Computed values

trigonal PbWS3Se (P3m1, no. 156)
functional: rev-vdW-DF2
atomic volume: 21.8 Å^3/atom

WMo3N4 (P-3m1)
functional: DFT-LDA
atomic volume: 9.7 Å^3/atom

MgH2MoO5 (P-1), -1% uniaxial strain along [001]
functional: GGA-PBE
atomic volume: 12.2 Å^3/atom
experimental value: unstrained MgH2MoO5 (P-1): volume = 11.79 Å³/atom (diffraction)

orthorhombic Pd4HfSi (Pmmn, no. 59)
functional: MACE-MPA-0 (machine-learned potential)
atomic volume: 15.8 Å^3/atom

trigonal Cd2Zn6S7Se (P3m1, no. 156)
functional: GGA-PBEsol
atomic volume: 20.8 Å^3/atom

monoclinic PdNiGeSi (Pm, no. 6), P = 6 GPa
functional: WC
atomic volume: 13.6 Å^3/atom

ThHg2 (P63/mmc)
functional: MACE-MPA-0 (machine-learned potential)
remark: doubtful: it relaxed to a cell whose proportions differ from the given one's by over 8%
atomic volume: 25.7 Å^3/atom
experimental value: volume = 25.12 Å³/atom (diffraction)

LiMnO2 (P-1), -4.5% biaxial strain in the (001) plane
functional: GGA-PBE
atomic volume: 8.8 Å^3/atom
experimental value: unstrained LiMnO2 (Pmmn): volume = 9.24 Å³/atom (diffraction)

rhombohedral Mg2AsF (R3m, no. 160)
functional: GGA-PBE
atomic volume: 19.1 Å^3/atom

rhombohedral ZnZrH6 (R-3m, no. 166)
functional: GGA-PBEsol
atomic volume: 6.7 Å^3/atom

orthorhombic HfTiGe2 (Cmmm, no. 65)
functional: MACE-MPA-0 (machine-learned potential)
atomic volume: 17.4 Å^3/atom

hexagonal NiCu (P-6m2, no. 187)
functional: MACE-MPA-0 (machine-learned potential)
atomic volume: 11.4 Å^3/atom

monoclinic IrCo (Pm, no. 6), -1% biaxial strain parallel to (010)
functional: GGA-PBE
atomic volume: 12.7 Å^3/atom

tetragonal Ba2ZrSnO6 (P4/mmm, no. 123)
functional: GGA-PBE
atomic volume: 14.9 Å^3/atom

monoclinic TaCr3VN5 (Cm, no. 8), +2.4% strain applied along the [010] axis
functional: MACE-MPA-0 (machine-learned potential)
atomic volume: 9.0 Å^3/atom

2H-tungsten diselenide (P6_3/mmc, no. 194)
functional: GFN1-xTB (tight binding)
atomic volume: 18.9 Å^3/atom
experimental value: volume = 20.26 Å³/atom (diffraction)

rhombohedral TaNb2V2N5 (R3m, no. 160)
functional: GGA-PBE
atomic volume: 10.0 Å^3/atom

Ta2MoHg (Fm-3m), at 12 GPa
functional: DFT-LDA
atomic volume: 16.2 Å^3/atom

orthorhombic Ga2PSb (Pmm2, no. 25)
functional: r²SCAN
atomic volume: 24.3 Å^3/atom

monoclinic Hf5NbC6 (C2/m, no. 12), -1% biaxial strain parallel to (001)
functional: MACE-MPA-0 (machine-learned potential)
atomic volume: 12.2 Å^3/atom

bcc calcium
functional: PET-OMAD-S (machine-learned potential)
atomic volume: 40.1 Å^3/atom
experimental value: Ca (Fm-3m): volume = 43.63 Å³/atom (299 K, diffraction)

Ag2CuSn (P-6m2), at 4 GPa
functional: DFT-LDA
atomic volume: 16.4 Å^3/atom

tetragonal cuprous aluminate (I-42d, no. 122)
functional: PBE+D3(BJ)
atomic volume: 11.0 Å^3/atom
experimental value: CuAlO2 (R-3m): volume = 10.04 Å³/atom (diffraction)

monoclinic In4BrClI2 (Cm, no. 8), P = 1.5 GPa
functional: WC
atomic volume: 30.2 Å^3/atom

tetragonal barium peroxide, +1% strain applied along the [100] axis
functional: GGA-PBEsol
atomic volume: 16.1 Å^3/atom
experimental value: unstrained BaO2 (I4/mmm): volume = 16.52 Å³/atom (diffraction)

orthorhombic carbon dioxide (Ima2, no. 46)
functional: revPBE+D3(BJ)
atomic volume: 9.4 Å^3/atom
experimental value: CO2 (Pa-3): volume = 14.82 Å³/atom (150 K, diffraction)

Pb2HfTiO6 (P4/mmm), at 8 GPa
functional: GGA-PBEsol
atomic volume: 12.4 Å^3/atom

Mg6ZnS7 (R-3m)
functional: GGA-PBE
atomic volume: 17.7 Å^3/atom

tetragonal ScInN2 (P4/mmm, no. 123), P = 4.5 GPa
functional: r2SCAN+rVV10
atomic volume: 11.8 Å^3/atom

monoclinic SnReSe2Te2 (Pm, no. 6), P = 4.5 GPa
functional: r2SCAN+rVV10
atomic volume: 23.5 Å^3/atom

Pt2BeSi (Fm-3m)
functional: GGA-PBE
atomic volume: 13.1 Å^3/atom

Fe2CoNi (P4/mmm), +1% biaxial strain in the (001) plane
functional: PET-OMat-S (machine-learned potential)
atomic volume: 11.6 Å^3/atom